Simulation summary

[r²SCAN+D3] c-silicon: isotropic modulus of rigidity = 69.0 GPa, isotropic modulus of elasticity E = 168 GPa, isotropic Poisson's ratio = 0.214, C11 = 169 GPa, C12 = 62.3 GPa, C13 = 62.3 GPa; vs experimental value: shear modulus = 68.1 GPa (treated as isotropic solid), Young's modulus = 163 GPa, Poisson's ratio = 0.28 (298 K), C11 = 165 GPa (cubic, single crystal, 298 K), C12 = 64 GPa (cubic, single crystal, 298 K, adiabatic), C13 = 67.4 GPa (single crystal, sample axes, axes 1 and 2 not cube axes, laser ultrasonics group velocity)
[revPBE+D3] cubic mercuric telluride (F-43m, no. 216): unit-cell edge length a = 6.515 Å; vs experimental value: a = 6.461 Å (zinc-blende)
[r²SCAN with independent particles and HSE06's gap, where absorption reaches 1 per μm] PtAs2 (Pa-3), on the r2SCAN structure (remark: by direct transitions alone, 0.83 eV above the indirect gap): calculated Eg,opt = 1.44 eV; vs experimental value: band gap = 0.8 eV (polycrystal, thermal gap, approximate, sintered sample, from 700-1000 K data, resistivity vs temperature)
[SCAN] rock salt zirconium mononitride (Fm-3m, no. 225): isotropic modulus of rigidity = 157 GPa, isotropic modulus of elasticity E = 393 GPa, isotropic Poisson's ratio = 0.252, C11 = 558 GPa, C12 = 117 GPa, C13 = 117 GPa; vs experimental value: shear modulus = 160 GPa, Young's modulus = 510 GPa (fcc), Poisson's ratio = 0.22 (sound velocity), C11 = 471 GPa (rock salt), C12 = 88 GPa (295 K, neutron scattering)